Calculated properties

[r2SCAN meta-GGA] Fe2Zn [P-3m1]: volumetric mass density = 8.12 g/cc, formation energy ΔEcp relative to the most competing phases = 46 meV/atom, atomization energy per atom = 3.57 eV/atom, D(EF) = 0.53 per eV per atom
[r2SCAN+U] ScV2O6 [P2_1/m]: magnetic moment per atom = 0.11 Bohr magnetons per atom
[r2SCAN meta-GGA] ZrTi3N4 [Cmmm]: shear modulus of elasticity = 183 GPa, E = 451 GPa
[r2SCAN meta-GGA] (311) PdSi26C27 surface [F-43m]: surface energy = 3.53 J m-2
[the study of adsorption in HSE06 (starting from r2SCAN's structures)] (130) Mg2ZnO3 surface [Immm]: E_ads(H) from HSE06 = 1.372 eV
[r2SCAN meta-GGA] Fe48Sn15As [Fmm2]: maximum local magnetic moment = 2.79 μ_B, saturation magnetisation μ_0M_s = 1.65 T, modulus of the electron spin polarization P(EF) = 37 %, lowest energy among non-FM spin configurations, referenced to FM = 30 meV per magnetic atom
[HSE06 hybrid DFT] SrGa2O(BO3)2 [R-3c]: calculated bandgap = 5.75 eV
[the study of adsorption in HSE06+D4 (starting from r2SCAN's structures)] Y2NiZn [Fm-3m], (110) surface: H adsorption energy (HSE06+D4) = -0.97 eV, HSE06-D4 adsorption energy of CH3 = -0.28 eV, HSE06+D4 adsorption energy difference ΔE_H* − ΔE_CH3* = -0.69 eV
[r2SCAN meta-GGA] La8Ni16Zn8Al32C [Fmmm], no spin: formation energy = -0.53 eV/atom
[r2SCAN meta-GGA] (001) Ca2InN surface [Cmcm]: WF = 3.33 eV
[r2SCAN+rVV10] Sc3Sb2Se [Immm]: particle elongation (Gibbs–Wulff construction) = 1.01, ECS flatness = 1.006, weighted surface energy of the Wulff shape = 0.69 J m-2, energy of formation for a particle 5 nanometres in size = -1.216 eV/atom, particle sphericity from the Wulff construction = 0.81
[r2SCAN meta-GGA] Cu2Cd Laves phase [P6_3/mmc]: formation energy = 0.00 eV/atom [observed: Cu2Cd (MgZn2 type (C14), P63/mmc): formation enthalpy -6.4 kJ/mol, or -0.022 eV/atom (298 K)]
[r2SCAN meta-GGA] Ba2Ti11O24 [P1]: electronic dielectric permittivity εel (r2SCAN meta-GGA) = 5.25
[r2SCAN+rVV10] AgPbSbTe3 [Imm2], neutral Ag vacancy, Ag-rich: formation energy = 0.22 eV
[HSEsol] CaSc2Se4 [P2/m]: V/N = 24.7 Å3/atom
[r2SCAN+rVV10] Au5Pb [P-62m]: incompressibility = 58 GPa
[r2SCAN meta-GGA] (041) CaMg3Cu surface [Cmmm]: WF = 3.47 eV
[r2SCAN meta-GGA] CaMo5O8 [P21/c], (011) surface: surface energy = 1.08 J m-2
[G0W0@r2SCAN (with r2SCAN's spin-orbit coupling added)] wolframite indium tantalate [P2/c]: calculated lowest direct energy gap at the G0W0 level including spin–orbit interaction = 5.89 eV, calculated energy difference between the lowest direct and fundamental quasiparticle gaps (G₀W₀ including spin–orbit coupling) = 0.20 eV
[HSEsol] zinc-blende AlP [F-43m]: formation energy = -0.71 eV/atom [observed: formation enthalpy -39.8 kcal/mol, or -0.863 eV/atom (298 K)]
[RPBE] (110) Ti4NiBi2 surface [I4/mcm]: RPBE molecular adsorption energy of H2O = -0.32 eV
[r2SCAN meta-GGA] Hf3GeN [Pm], spin polarisation off: volumetric mass density = 12.69 g/cc, atomization energy per atom = 6.71 eV/atom, D(EF) = 0.44 per eV per atom
[r2SCAN meta-GGA] SrMg4Ag2 [P4_2/mnm]: V/N = 23.7 Å3/atom
[r2SCAN meta-GGA] Ba3Cu2O6 [I4/mmm]: shear modulus of elasticity = 49 GPa, E = 126 GPa
[HSE06 hybrid DFT] Rb2TcI4Br2 [I4/mmm]: calculated bandgap = 1.86 eV
[r2SCAN meta-GGA] V4O7 [P-1]: V/N = 10.0 Å3/atom [observed: volume 10.04 Å³/atom (diffraction)]
[r2SCAN meta-GGA] Zn2GaPN4 [I-4], (102) surface: surface energy = 2.12 J m-2
[r2SCAN meta-GGA] ScTiN2 [R-3m]: formation energy = -2.07 eV/atom
[r2SCAN meta-GGA] (210) spinel HgAl2S4 surface: surface energy = 0.55 J m-2
[r2SCAN meta-GGA] (121) Mg40Zn7SnN32 surface [Imm2] (remark: may be polar): surface energy = 1.24 J m-2
[r2SCAN meta-GGA] NaNd(CO3)2 [Pmc21]: formation energy = -2.29 eV/atom
[the study of a defect (r2SCAN+rVV10, against HSE06's band edges)] Bi7RhBr8 [P2_1/c], hydrogen in an interstitial position (H_i): defect formation energy E_f (EF at midgap, most favorable chemical potentials) = 1.22 eV